* trigonal Co2Pd [P-3m1], ε_biax = -3% in the (0001) plane, all other strains zero: DFT-PBEsol average nearest-neighbor distance 2.415 Å, shortest bond length from Pd to its first coordination sphere 2.510 Å, longest Pd–neighbour distance in the first coordination sphere 2.606 Å
* Ba2CuWO6 [I4/mmm]: DFT-PBEsol density of electronic states g(E) within roughly 0.2 eV on either side of the Fermi level 0.132 states/eV per atom, spin polarisation of the electronic states near the Fermi level -19.10 %, maximum site-projected spin moment 0.549 μ_B
* rhombohedral ordered Ge0.2Si0.8C [R3m]: DFT-PBE formation energy per atom -0.13 eV/atom
* tetragonal sodium tetrahydridoborate (NaBH4) [P42/nmc], initial structure: P-421c: CHGNet 0.3.0+D3(BJ) (machine-learned potential) volume per atom 8.5 A^3/atom
* tetragonal ErFe9Ge2 [I41/amd]: DFT-PBE lattice parameter along the a axis 10.08 Å, c lattice constant 6.294 Å
* triclinic Cu2ZnSnS3Se [P1], P1 chemical order, 50% hetero-pairs: DFT-r2SCAN lattice parameter along the a axis 5.479 Å, lattice parameter b 5.484 Å, c lattice constant 6.710 Å, mass density 4.903 g/cm^3, average nearest-neighbor distance 2.335 Å
* monoclinic In4Al2P3Sb3 [Cm], under biaxial strain of +3% in the (001) plane: DFT-PBEsol volume per atom 29.0 A^3/atom
* monoclinic LiAgCS3 [Cc]: DFT-PBEsol electron band mass 1.94 m0
* cubic Mg2Cd [Fm-3m]: DFT (LDA) formation energy per atom 0.00 eV/atom
* tetragonal ordered Ta2.5Nb0.5Sb [P-4m2], under biaxial strain of +2% in the (001) plane: DFT-r2SCAN volume per atom 18.9 A^3/atom
* ScBi2AlO6 [R3]: MACE-MPA-0 (machine-learned potential) (remark: doubtful: it relaxed to a cell whose proportions differ from the given one's by over 8%) wavenumber of the lowest-lying optical phonon at the Brillouin zone centre (negative if imaginary) 91.35 cm-1
* orthorhombic Sr2GaAl2Ge [Pmm2], ε_biax = +1.5% in the (100) plane, all other strains zero: PW91 density of electronic states g(E) within roughly 0.2 eV on either side of the Fermi level 0.336 states/eV per atom
* ScZrTaV [Pmm2]: DFT-PBEsol lattice parameter along the a axis 3.360 Å, lattice parameter b 4.470 Å, c lattice constant 4.921 Å, mass density 8.268 g/cm^3, average nearest-neighbor distance 2.837 Å, shortest bond length from V to its first coordination sphere 2.817 Å
* delta-molybdenum mononitride [P63mc], under biaxial strain of -0.75% in the (0001) plane: DFT-r2SCAN volume per atom 10.0 A^3/atom [measured: unstrained MoN (P63mc): volume = 10.01 Å³/atom (diffraction)]
* tetragonal BaAl4 [I4/mmm]: PET-MAD-S 1.6 (machine-learned potential) volume per atom 23.6 A^3/atom
* RbLaHfZrO6 [Cm]: DFT-PBE (remark: doubtful) electron band mass 0.79 m0
* monoclinic ordered GeS0.25Se0.5Te0.25 [Pm], under uniaxial strain of -0.75% in the [100] direction: DFT (LDA) volume per atom 22.4 A^3/atom
* MoS2, sheet, -2.4% biaxial strain in its plane: RPBE E_vac − E_CBM 3.85 eV
* rhombohedral Ti2Si3C5 [R3m], using the Zr2Si3C5 cell parameters: DFT-PBE theoretical Eg (direct) 0.778 eV
* WSb [P63/mmc]: DFT (LDA) theoretical E_gap 0.00 eV
* MgCdSn2P4 [I-4], +3% biaxial strain in the (001) plane, other dimensions held: DFT-PBEsol average nearest-neighbor distance 2.569 Å, shortest bond length from Cd to its first coordination sphere 2.617 Å, longest Cd–neighbour distance in the first coordination sphere 2.617 Å
* cubic zirconium monosilicide (ZrSi) [Fm-3m]: DFT-PBE density of electronic states g(E) within roughly 0.2 eV on either side of the Fermi level 0.251 states/eV per atom, Fermi-surface average of vF 4.396 10⁵ m/s, Hill shear modulus 46.29 GPa, VRH-averaged elastic modulus E 122.3 GPa, second-order elastic constant C11 269.6 GPa, second-order elastic constant C12 36.55 GPa
* NdLaSe6, atomically thin sheet: DFT-PBEsol maximum site-projected spin moment 2.992 μ_B
* CsRbPb2Cl6 [P4/mmm]: PBE+D3(BJ) hole effective mass (harmonic mean over directions) 0.186 m0